DFT results

- K2PbCl4 (C2/m), +1.6% biaxial strain in the (001) plane: PET-OMAD-S (machine-learned potential) energy relative to the unstrained cell 1.229 meV/atom, mean in-plane stress, positive in tension 0.402 GPa
- C14H8Fe2N6O4S4 (#2), under 4 GPa pressure: r2SCAN+D3(BJ) volume 10.5 Å³/atom; vs measured: C14H8Fe2N6O4S4 (P-1) at ambient pressure: volume 12.81 Å³/atom (273 K, diffraction)
- C9H5N (P-1), at 0.5 GPa: r2SCAN+D3(BJ) (remark: doubtful) mean electron mass 2.12 m_e
- 3R-CuScO2, biaxially strained by +3% in the (0001) plane: AM05 (remark: doubtful) hole mass (harmonic mean over directions) 0.993 m_e
- SnPb3Se2Te2 (#123), +1.5% [110] uniaxial strain, lateral dimensions fixed: PET-OMat-S (machine-learned potential) energy relative to the unstrained cell 2.117 meV/atom, uniaxial stress, positive in tension 1.371 GPa
- MgZnC (P4222): vdW-DF3-opt1 volume 12.1 Å³/atom
- NiCoAs (#62): r²SCAN volume 12.0 Å³/atom
- HfZr2S5Te (P1), +1% biaxial strain in the (001) plane: LDA theoretical band gap 0.69 eV
- RhIrMnHf (#216): SOGGA11 (remark: without LO-TO splitting) top optical phonon 198 cm-1
- In4AgNi (#123): r2SCAN+rVV10 density of states within about 0.2 eV of the Fermi level 0.344 states/eV per atom
- Sn2Cd2Sb3P (#5): PET-MAD-S 1.6 (machine-learned potential) shear modulus (Hill average) 20.22 GPa, Young's modulus (Hill average) 52.84 GPa, Poisson's ratio (Hill average) 0.306, longitudinal speed of sound in a polycrystal 3.622 km/s, transverse speed of sound in a polycrystal 1.914 km/s, elastic Debye temperature 200.1 K
- Cr3Si-type PtNb3: sX-LDA theoretical band gap 0.00 eV; vs measured: band gap 0 eV (A15, a metal, no gap)
- TiZr4C2Se (#187): LDA theoretical band gap 0.00 eV
- MgGaZn2 (#51), ε_[001] = +2%, uniaxial: r2SCAN+SOC density of states within about 0.2 eV of the Fermi level 0.300 states/eV per atom
- zinc hexafluorozirconate (#163): PBEsol theoretical band gap 6.06 eV
- Rb2GeBr4 (I4/mmm): PET-MAD-S 1.6 (machine-learned potential) shear modulus (Hill average) 7.98 GPa, Young's modulus (Hill average) 20.88 GPa, elastic constant C11 42.12 GPa, elastic constant C12 5.77 GPa, elastic constant C13 8.44 GPa, elastic constant C33 33.93 GPa
- Pb4CdS4Te (I4/m): revTPSS (remark: doubtful) hole mass (harmonic mean over directions) 0.436 m_e
- Ga2AlAs2Bi (#156): GAM energy of formation 0.05 eV/atom
- In5GeS4 (#87): SevenNet-l3i5 (machine-learned potential) (remark: without LO-TO splitting) top optical phonon 190 cm-1
- Cu3Pd3PtFe (#25): PBEsol net moment 0.51 μB/atom
- ZnUSr2O6 (#225): PBEsol Poisson's ratio (Hill average) 0.336, longitudinal speed of sound in a polycrystal 5.271 km/s, transverse speed of sound in a polycrystal 2.622 km/s, elastic Debye temperature 364.9 K
- PtSnS4 (#10): rVV10 hole mass (harmonic mean over directions) 0.490 m_e, shear modulus (Hill average) 26.98 GPa, Young's modulus (Hill average) 67.36 GPa, Poisson's ratio (Hill average) 0.248
- AlB2-type HfB2 (P6/mmm): SCAN volume 9.8 Å³/atom; vs measured: volume 9.90 Å³/atom (diffraction)
- CsGeTaS5 (P-1), at 2 GPa: r²SCAN theoretical band gap 1.11 eV; vs measured: CsGeTaS5 (triclinic) at ambient pressure: band gap 1.99 eV